Simulation summary

rev-vdW-DF2 gives La2GeI2 [R-3m] a unit-cell parameter a of 4.455 Å, a c of 32.37 Å, a theoretical density of 5.411 g cm⁻³, a nearest-neighbor distance averaged over all atoms of 3.160 Å, a shortest I–neighbor distance in the first coordination shell of 3.293 Å and a d_max from I to its first coordination shell of 3.293 Å. In experiments on it, a = 4.465, c = 32.591 Å (diffraction).

PBEsol gives monoclinic Pt2FeNi2Si2 [C2/m] (spins parallel) a unit-cell parameter a of 8.053 Å, a unit-cell edge length b of 3.701 Å, a c of 6.068 Å, a theoretical density of 11.95 g cm⁻³ and a nearest-neighbor distance averaged over all atoms of 2.358 Å.

HSE06 gives cubic RhBiSe [P2_13] (+1% biaxial strain in the (111) plane) a unit-cell parameter a of 6.318 Å, a theoretical density of 10.30 g cm⁻³, a nearest-neighbor distance averaged over all atoms of 2.593 Å, a shortest Se–neighbor distance in the first coordination shell of 2.542 Å, a d_max from Se to its first coordination shell of 2.739 Å and a (111) out-of-plane strain of -0.786 %. As measured, unstrained RhBiSe (P213) has a = 6.283 Å. As measured, unstrained RhBiSe (pyrite type, P213) has a density of 10.47 g/cm³ (298 K, ordered, X-ray density).

r2SCAN gives trigonal Pd2AuAgSn4 [P-3m1] (+0.5% uniaxial strain along [0001]) a unit-cell parameter a of 4.175 Å, a c of 11.37 Å, a theoretical density of 9.602 g cm⁻³, a nearest-neighbor distance averaged over all atoms of 2.765 Å, a shortest Sn–neighbor distance in the first coordination shell of 2.730 Å and a d_max from Sn to its first coordination shell of 2.870 Å.

PBEsol predicts that rhombohedral CaZnPH [R-3m] has a unit-cell parameter a of 3.981 Å, a c of 28.25 Å, a theoretical density of 3.531 g cm⁻³ and a nearest-neighbor distance averaged over all atoms of 2.115 Å.

HSE06 gives tetragonal WO3 [P-42_1m] a unit-cell parameter a of 7.558 Å, a c of 3.893 Å, a theoretical density of 6.925 g cm⁻³, a nearest-neighbor distance averaged over all atoms of 1.783 Å, a shortest O–neighbor distance in the first coordination shell of 1.758 Å and a d_max from O to its first coordination shell of 2.008 Å. In experiments on WO3 (P21/c), the density is 7.16 g/cm³ (crystalline, approximate).

r2SCAN predicts that monoclinic Nb8Co4SnSb3 [Cm] (-1.2% biaxial strain in the (100) plane) has a unit-cell parameter a of 10.82 Å, a unit-cell edge length b of 7.293 Å, a c of 7.744 Å, a theoretical density of 8.784 g cm⁻³, a nearest-neighbor distance averaged over all atoms of 2.528 Å and a shortest Sb–neighbor distance in the first coordination shell of 2.574 Å.

r²SCAN+D3(BJ) predicts that monoclinic V3Te2Se4 [Cm] (-2% uniaxial strain along [010]) has a unit-cell parameter a of 13.94 Å, a unit-cell edge length b of 3.330 Å, a c of 8.813 Å, a theoretical density of 6.319 g cm⁻³, a nearest-neighbor distance averaged over all atoms of 2.467 Å and a shortest Te–neighbor distance in the first coordination shell of 2.550 Å.

r2SCAN predicts that RuPt3 [P4/nmm] (at 10 GPa) has a unit-cell parameter a of 2.710 Å, a c of 15.70 Å, a theoretical density of 19.77 g cm⁻³, a nearest-neighbor distance averaged over all atoms of 2.678 Å, a shortest Ru–neighbor distance in the first coordination shell of 2.584 Å and a d_max from Ru to its first coordination shell of 2.732 Å.

r²SCAN+D3(BJ) gives monoclinic C2F3N [P2_1/c] (at 1.5 GPa) a unit-cell parameter a of 4.237 Å, a unit-cell edge length b of 9.053 Å, a c of 7.919 Å, a theoretical density of 2.079 g cm⁻³ and a nearest-neighbor distance averaged over all atoms of 1.268 Å.

r2SCAN predicts that cubic Ti4Nb4Mo4CoCu3 [P-43m] has a unit-cell parameter a of 6.272 Å, a theoretical density of 8.053 g cm⁻³ and a nearest-neighbor distance averaged over all atoms of 2.702 Å.

r²SCAN+rVV10 predicts that trigonal GePb8C3 [P3m1] (+0.5% biaxial strain in the (0001) plane) has a unit-cell parameter a of 3.640 Å, a c of 27.48 Å, a theoretical density of 9.303 g cm⁻³, a nearest-neighbor distance averaged over all atoms of 2.448 Å, a shortest C–neighbor distance in the first coordination shell of 1.848 Å and a d_max from C to its first coordination shell of 2.286 Å.

PBEsol predicts that tetragonal CrAu2 [I4/mmm] has a unit-cell parameter a of 3.394 Å, a c of 8.437 Å, a theoretical density of 15.24 g cm⁻³, a nearest-neighbor distance averaged over all atoms of 2.765 Å, a shortest Au–neighbor distance in the first coordination shell of 2.762 Å and a d_max from Au to its first coordination shell of 2.837 Å.

HSE06 gives monoclinic LiFeBr2I2 [C2] (+0.75% biaxial strain in the (001) plane) a unit-cell parameter a of 9.202 Å, a unit-cell edge length b of 11.29 Å, a c of 6.388 Å, a theoretical density of 3.312 g cm⁻³, a nearest-neighbor distance averaged over all atoms of 2.456 Å and a shortest I–neighbor distance in the first coordination shell of 2.552 Å.

HSE06+D3 gives monoclinic C5H8Te3 [C2/c] a unit-cell parameter a of 11.90 Å, a unit-cell edge length b of 8.662 Å, a c of 9.932 Å, a theoretical density of 2.972 g cm⁻³, a nearest-neighbor distance averaged over all atoms of 1.328 Å and a β (conventional cell) of 100.0 degrees.

r2SCAN predicts that tetragonal Sr2Pd3AgBi4 [P-4m2] has a unit-cell parameter a of 4.813 Å, a c of 11.30 Å, a theoretical density of 9.127 g cm⁻³ and a nearest-neighbor distance averaged over all atoms of 2.930 Å.

r2SCAN predicts that rhombohedral ordered Ge0.125Si0.875 [R-3m] (+0.8% biaxial strain in the (0001) plane) has a unit-cell parameter a of 4.943 Å, a c of 24.76 Å, a theoretical density of 2.560 g cm⁻³, a nearest-neighbor distance averaged over all atoms of 2.469 Å, a shortest Si–neighbor distance in the first coordination shell of 2.455 Å and a d_max from Si to its first coordination shell of 2.563 Å.

PBEsol predicts that Mg3CdF8 [Cmmm] (+3% biaxial strain in the (100) plane) has a unit-cell parameter a of 6.584 Å, a unit-cell edge length b of 6.972 Å, a c of 6.540 Å, a theoretical density of 3.731 g cm⁻³, a nearest-neighbor distance averaged over all atoms of 2.029 Å and a shortest Mg–neighbor distance in the first coordination shell of 1.962 Å.

PBEsol gives monoclinic ordered FeCoSi0.25Ge0.75 [Pm] a unit-cell parameter a of 4.907 Å, a unit-cell edge length b of 3.816 Å, a c of 7.188 Å, a theoretical density of 8.701 g cm⁻³ and a nearest-neighbor distance averaged over all atoms of 2.365 Å.

HSE06+D3 gives triclinic C16H10ZnN4O2 [P-1] (at 6 GPa) a unit-cell parameter a of 3.402 Å, a unit-cell edge length b of 8.153 Å, a c of 10.10 Å, a theoretical density of 2.194 g cm⁻³, a nearest-neighbor distance averaged over all atoms of 1.194 Å and a shortest O–neighbor distance in the first coordination shell of 1.291 Å.

r2SCAN gives monoclinic TaWCoAl6 [P2] a unit-cell parameter a of 4.779 Å, a unit-cell edge length b of 6.682 Å, a c of 4.812 Å, a theoretical density of 7.255 g cm⁻³, a nearest-neighbor distance averaged over all atoms of 2.552 Å and a β (conventional cell) of 119.3 degrees.

r2SCAN gives hexagonal Mg3La3NiPd2 [P-62m] a unit-cell parameter a of 7.691 Å, a c of 4.132 Å, a theoretical density of 5.971 g cm⁻³, a nearest-neighbor distance averaged over all atoms of 2.920 Å, a shortest La–neighbor distance in the first coordination shell of 3.108 Å and a d_max from La to its first coordination shell of 3.448 Å.

r²SCAN+D3(BJ) predicts that monoclinic C2H4N2S2 [P2_1/c] (at 1 GPa) has a unit-cell parameter a of 3.782 Å, a unit-cell edge length b of 7.584 Å, a c of 8.170 Å, a theoretical density of 1.761 g cm⁻³, a nearest-neighbor distance averaged over all atoms of 1.178 Å and a shortest N–neighbor distance in the first coordination shell of 1.031 Å.

r²SCAN+rVV10 gives trigonal WVSTe3 [P3m1] (spins alternating (0001) planes) a unit-cell parameter a of 3.471 Å, a c of 27.33 Å, a theoretical density of 7.564 g cm⁻³ and a nearest-neighbor distance averaged over all atoms of 2.610 Å.